At the DFT (r2SCAN) level, Li₆SrRh (R-3m) shows a volume per atom of 21.5 Å³ per atom.

According to DFT (r2SCAN), La₂I (P-3m1) has a volume per atom of 38.0 Å³ per atom.

At the r²SCAN+rVV10 level, Tl₂PbSe₂ (P-3m1) shows a volume per atom of 31.0 Å³ per atom.

According to hybrid DFT (HSE06), Cu₃TeS₃Br (R3m) has a volume per atom of 21.1 Å³ per atom.

According to r²SCAN+rVV10, CaSiBr (P-3m1) has a volume per atom of 25.9 Å³ per atom.

According to r²SCAN+rVV10, YZn₆Ga₂ (P4/mmm) has a volume per atom of 16.1 Å³ per atom.

According to DFT (r2SCAN), Na₂AgBi₂ (Amm2) has a volume per atom of 26.4 Å³ per atom.

According to DFT (r2SCAN), scheelite-type KReO₄ has a volume per atom of 16.9 Å³ per atom. As measured, it has a volume of 16.92 Å³/atom (diffraction).

According to DFT (r2SCAN), CaBr₂ (Pnma) has a volume per atom of 28.0 Å³ per atom. Experiment gives CaBr2 (Pnnm) a volume of 32.74 Å³/atom (diffraction).

According to hybrid DFT (HSE06), double perovskite Ba₂LuNbO₆ has a volume per atom of 14.7 Å³ per atom.

According to DFT (r2SCAN), RhIrO₄ (Cmmm) has a volume per atom of 10.5 Å³ per atom.

At the DFT (r2SCAN) level, Sr₂W₂O₃N₃ (R-3m) shows a volume per atom of 12.6 Å³ per atom.

At the r²SCAN+D4 level, NbMoSe (P4/nmm) shows a volume per atom of 18.5 Å³ per atom.

According to r²SCAN+rVV10, BiInSe₂S (R3m) has a volume per atom of 26.3 Å³ per atom.

According to hybrid DFT (HSE06), TlPb₂BiO₄ (P4mm) has a volume per atom of 21.9 Å³ per atom.

At the rev-vdW-DF2 level, Rb₃ReNCl₅ (P1) shows a volume per atom of 28.1 Å³ per atom.

According to r²SCAN+rVV10, TlCu₃TiSe₄ (P-43m) has a volume per atom of 24.3 Å³ per atom.

According to DFT (r2SCAN), LiGa (Pm-3m) has a volume per atom of 14.9 Å³ per atom. As measured, LiGa (Fd-3m) has a volume of 14.54 Å³/atom (diffraction).

According to DFT (r2SCAN), ZrTi₃H₄ (Cmmm) has a volume per atom of 10.7 Å³ per atom.

According to DFT (r2SCAN), BaPbSnO₃ (P2₁/m) has a volume per atom of 23.6 Å³ per atom.

At the DFT (r2SCAN) level, Pb2OClF (Cmme) shows a volume per atom of 21.0 Å³ per atom. Measurements on Pb2OClF (Cmme) find a volume of 20.61 Å³/atom (diffraction).

At the HSE06+D3 level, cubic perovskite KTaO₃ shows a volume per atom of 12.4 Å³ per atom. In the lab, it shows a volume of 12.69 Å³/atom (298 K, diffraction).

At the DFT (r2SCAN) level, TiTaH₃ (Pmm2) shows a volume per atom of 8.4 Å³ per atom.

At the DFT (r2SCAN) level, Mn₄AlB₄ (Immm) shows a volume per atom of 9.1 Å³ per atom.